We ran r²SCAN on lead dioxide (PbO₂) (Pnnm, #58) and found that its volume is 14 Å³ per atom. Measurements on PbO2 (P42/mnm) find a volume of 13.88 Å³/atom (diffraction).